Computed values

Calculations on LiNbOH3 (P-1) with PBE yield a formation energy of -0.62 eV per atom.
With HSE06@PBE, we obtain for Zn4SiS6 (Cc) a calculated smallest direct gap of 2.739 eV.
Calculations on YSc2In2N5 (Imm2) with PBEsol (remark: doubtful) yield a hole mass (harmonic mean over directions) of 0.461 m_e.
With vdW-DF-cx, we obtain for lead scandium niobate (P4/mmm) (remark: doubtful) a hole mass (harmonic mean over directions) of 0.456 m_e.
Calculations on defect chalcopyrite mercury gallium telluride (I-4) with PBEsol yield a volume of 31.2 Å³ per atom.
With GFN1-xTB (tight binding), we obtain for ZrTi5N6 (C2/m) (+0.5% uniaxial strain along [100]) an energy relative to the unstrained cell of 0.289 meV/atom and a uniaxial stress, positive in tension of 1.411 GPa.
With PBEsol, we obtain for LaScAl2O6 (P4/mmm) (remark: doubtful: it includes the strain energy of another functional's geometry) a formation energy of -3.13 eV per atom.
With PBE, we obtain for Ca2SeSO6 (Pmn21) (+3.6% biaxial strain in the (001) plane, other dimensions held) an energy relative to the unstrained cell of 12.19 meV/atom and a mean in-plane stress, positive in tension of 3.616 GPa.
Calculations on PtCo3Si4 (Amm2) (+1.5% biaxial strain in the (010) plane) with MACE-MPA-0 (machine-learned potential) yield a volume of 12.1 Å³ per atom.
Calculations on MnFePtCo5 (Pmmm) (-2% uniaxial strain along [010]) with PBE yield a density of states within about 0.2 eV of the Fermi level of 1.192 states/eV per atom, a spin polarisation near the Fermi level of -44.40 %, a largest spin moment on one atom of 3.052 μB, an energy relative to the unstrained cell of 3.740 meV/atom and a uniaxial stress, positive in tension of -5.177 GPa.
Calculations on Nb2CuAl (Pmmm) with PBEsol yield a volume of 15.4 Å³ per atom.
With PBE, we obtain for BaCdMoWO8 (I-4) (remark: doubtful: it includes the strain energy of another functional's geometry) a formation energy of -2.17 eV per atom.
Calculations on MgZnO2 (P-4m2) (+1.5% biaxial strain in the (001) plane) with PBE yield a lowest optical phonon at the zone centre (negative if imaginary) of 188.6 cm⁻¹ and a mean electronic relative permittivity of 3.792.
With PET-OMat-S+D3(BJ) (machine-learned potential), we obtain for YInN2 (I41/amd) an elastic constant C44 of 108.8 GPa, a Poisson's ratio (Hill average) of 0.253, a longitudinal speed of sound in a polycrystal of 6.443 km/s, a transverse speed of sound in a polycrystal of 3.706 km/s and an elastic Debye temperature of 512.9 K.
With HSEsol, we obtain for SnSi2O6 (C2) (+2.4% biaxial strain in the (010) plane) a calculated smallest direct gap of 5.112 eV.
Calculations on SnSiO4 (F-43m) with PET-MAD-S 1.6 (machine-learned potential) yield a bulk modulus of 122 GPa.
With r2SCAN, we obtain for a sheet of Al2SeS a calculated band gap of 2.34 eV.
With PBE, we obtain for Sr2HfRuO6 (C2/m) (-0.5% biaxial strain in the (100) plane) a density of states within about 0.2 eV of the Fermi level of 0.260 states/eV per atom, a spin polarisation near the Fermi level of -98.15 % and a largest spin moment on one atom of 1.449 μB.
With PBEsol, we obtain for cubic perovskite barium metaplumbate (remark: doubtful) a density of states within about 0.2 eV of the Fermi level of 0.123 states/eV per atom.
With r2SCAN, we obtain for zinc-blende aluminum antimonide a calculated band gap of 1.51 eV. Measurements on it find a band gap of 1.68 eV (27 K).
Calculations on L21 LuCu2In with PW91 (remark: doubtful: it includes the strain energy of another functional's geometry) yield a formation energy of -0.29 eV per atom.
With HSE06@PBE, we obtain for Cd3ZnSe4 (P3m1) (+1.5% shear strain between [11-20] and [1-100]) a calculated band gap of 1.33 eV.
With LDA, we obtain for tetragonal tungsten trioxide (P4/nmm) (+0.75% biaxial strain in the (001) plane) (remark: doubtful) an electron effective mass of 0.23 electron masses. Experimentally, unstrained WO3 (P21/c) has an electron mass of 0.9 m_e (298 K, approximate value).
With PBE+D3(BJ), we obtain for VHfS4 (P2/m) a volume of 18.8 Å³ per atom.